Calculated properties

Task: estimate the r2SCAN+SOC result for Mg2Ag2In (P4/mbm).
Answer: average volume per atom 19.7 Å³/atom

Q: What does EAM (force field) give for Ag2Al (Cm, #8)?
A: The average volume per atom is 16.9 Å³/atom.

Task: estimate the GGA-PBEsol result for RuAs3 (P-1, #2).
Answer: average volume per atom 18.0 Å³/atom

Task: estimate the PET-OMat-S (machine-learned potential) result for Ta3Nb2VC6 (C2/m, #12).
Answer: average volume per atom 11.0 Å³/atom

Task: estimate the AM05 result for SnPtO4 (Cmmm).
Answer: average volume per atom 11.7 Å³/atom

Task: estimate the SG4 result for In7GaAl2P6As4 (C2, #5).
Answer: average volume per atom 24.7 Å³/atom

Task: estimate the MACE-MPA-0 (machine-learned potential) result for MnFePtNi3 (P4mm, #99).
Answer: average volume per atom 12.4 Å³/atom

Task: estimate the GGA-PBEsol result for CuInS2 (Pna2_1, #33).
Answer: average volume per atom 20.7 Å³/atom
In experiments on CuInS2 (I-42d), the volume is 21.22 Å³/atom (diffraction).